Computed values

MgZn6O7 [Cm, no. 8] by SevenNet-0 (machine-learned potential) -> volume 12.4 Å³/atom
rock-salt TiN [Fm-3m], -1% biaxial strain in the (001) plane by DFT-LDA -> volume 9.0 Å³/atom; vs expt.: unstrained TiN (Fm-3m): volume 9.51 Å³/atom (diffraction)